Calculations on the (001) surface of fcc La (space group Fm-3m) (7.7 Å film) with WC+SOC yield a vacuum work function of 2.85 eV. In the lab, La (P63/mmc) shows a work function of 3.5 eV (photoelectric measurement).